DFT results

1. EuO in Fm-3m: r2SCAN+D4 longitudinal sound speed cl 4.73 km s⁻¹, transverse sound velocity 2.76 km s⁻¹, Debye temperature 361 K [experimental value: Debye temperature 350 K (single crystal, from elastic constants, from ultrasonic elastic constants at 78 K)]
2. CuMnO2 in C2/m: PBEsol formation enthalpy -1.19 eV atom⁻¹
3. h-LuMnO3 in P63cm: PBEsol, Reuss's bound at 300 K, on the crystal relaxed again in that compression modulus 163 GPa
4. trirutile NiTa2O6: HSE06+D3 (remark: D3 may have made this false) cell volume per atom 11.1 Å^3/atom [experimental value: volume 11.33 Å³/atom (diffraction)]
5. orthorhombic CaSiN2: PBEsol unit-cell edge length a 5.106 Å, unit-cell edge length b 10.161 Å, cell length c 14.790 Å [experimental value: a = 5.123, b = 10.207, c = 14.823 Å (150 K, diffraction, on the paper's own axes)]
6. SmBiW2O9 in Pnma: B3LYP cell volume per atom 14.7 Å^3/atom [experimental value: volume 14.09 Å³/atom (293 K, diffraction)]
7. rutile CoF2: r2SCAN+D4 elastic constant C33 212 GPa, elastic constant C44 37.5 GPa, elastic constant C66 93.4 GPa
8. rutile ZnF2: rVV10 formation enthalpy -2.43 eV atom⁻¹ [experimental value: formation enthalpy -764.4 kJ/mol, or -2.641 eV/atom (298 K, fluorine bomb calorimetry)]
9. Na2ZnSn2S6 in Fdd2: LDA unit-cell edge length a 12.823 Å, unit-cell edge length b 23.042 Å, cell length c 7.094 Å [experimental value: a = 12.951, b = 23.58, c = 7.285 Å (293 K, diffraction, on the paper's own axes)]
10. Cs2HgSn3Se8 in P212121, on the r2SCAN+rVV10 structure: LAK theoretical minimum direct band gap 1.67 eV [experimental value: band gap 1.96 eV (orthorhombic)]
11. TiAu2 in I4/mmm: vdW-DF-cx spin magnetic moment μS on the titanium atom 0.39 μ_B
12. pyrite FeS2: r2SCAN+D4 magnetization M 0.00 μB per atom
13. NiO in Fm-3m: r2SCAN theoretical minimum direct band gap 2.68 eV [experimental value: NiO (R-3m): band gap 3.5 eV (4 K, optical reflectivity)]
14. LiF in Fm-3m: revPBE formation enthalpy -2.83 eV atom⁻¹ [experimental value: formation enthalpy -617 kJ/mol, or -3.2 eV/atom (298 K)]
15. β-FeSO4: r2SCAN0 unit-cell edge length a 8.690 Å, unit-cell edge length b 6.769 Å, cell length c 4.782 Å [experimental value: a = 8.704, b = 6.801, c = 4.787 Å (293 K, diffraction, on the paper's own axes)]
16. monoclinic double perovskite Sr2InNbO6: PBEsol unit-cell edge length a 5.702 Å, unit-cell edge length b 5.761 Å, cell length c 9.900 Å, interaxial angle β 125.26 deg [experimental value: a = 5.733, b = 5.748 Å (X-ray powder diffraction, on the paper's own axes)]
17. ferruccite (NaBF4): PBE unit-cell edge length a 6.973 Å, unit-cell edge length b 6.346 Å, cell length c 6.953 Å [experimental value: a = 6.837, b = 6.262, c = 6.792 Å (diffraction, on the paper's own axes)]
18. C15 CaAl2 in Fd-3m: revPBE+D3 compression modulus 63 GPa [experimental value: bulk modulus 47 GPa]
19. Pd2Al in Pnma: PBEsol unit-cell edge length a 5.384 Å, unit-cell edge length b 4.060 Å, cell length c 7.760 Å
20. nine-layer rhombohedral BaRuO3: HSE06 cell volume per atom 13.9 Å^3/atom [experimental value: volume 13.78 Å³/atom (diffraction)]
21. NaBO2 in R-3c: HSE06+D3 formation enthalpy -2.39 eV atom⁻¹ [experimental value: formation enthalpy -977 kJ/mol (298 K)]
22. huntite-type GdFe3(BO3)4: r2SCAN+D3 (remark: in its own antiferromagnetic order) magnetization M 0.00 μB per atom
23. FeSi-type ReSi: RPBE unit-cell edge length a 4.817 Å [experimental value: a = 4.775 Å (FeSi type)]
24. rhombohedral BiFeO3: B3LYP (remark: in its own antiferromagnetic order) magnetization M 0.00 μB per atom [experimental value: BiFeO3 (perovskite): saturation moment per atom 0.01 μB (in a saturating field, 5 K, weak ferromagnetism of canted antiferromagnet, epitaxial film, SQUID magnetometry)]
25. strontianite (SrCO3): HSEsol theoretical energy band gap 6.40 eV
26. CeNi2Al3 in P6/mmm: optB86b-vdW unit-cell edge length a 5.263 Å, cell length c 4.021 Å [experimental value: a = 5.329, c = 4.052 Å (polycrystal, powder X-ray diffraction)]
27. Rb3Sb2Br9 in P-3m1, on the r2SCAN+rVV10 structure: QSGW with the vertex theoretical energy band gap 3.43 eV [experimental value: optical gap 2.48 eV (at an unstated temperature)]
28. 3C-AlN: optB86b-vdW (remark: without LO-TO splitting) maximum zone-center phonon frequency (no LO-TO splitting) 649 cm⁻¹ [experimental value: AlN (F-43m): highest zone-centre phonon 646 cm⁻¹ (film, infrared spectroscopic ellipsometry)]
29. double perovskite Ba2ZnWO6: B3LYP theoretical energy band gap 4.83 eV
30. zinc-blende CdTe in F-43m: AM05 (remark: without LO-TO splitting) maximum zone-center phonon frequency (no LO-TO splitting) 137 cm⁻¹ [experimental value: highest zone-centre phonon 141 cm⁻¹ (Raman scattering)]
31. Er2CdS4 spinel: MS2 unit-cell edge length a 11.120 Å [experimental value: a = 11.135 Å (spinel)]
32. B2 ZrIr: MS2 cell volume per atom 17.6 Å^3/atom [experimental value: volume 18.26 Å³/atom (diffraction)]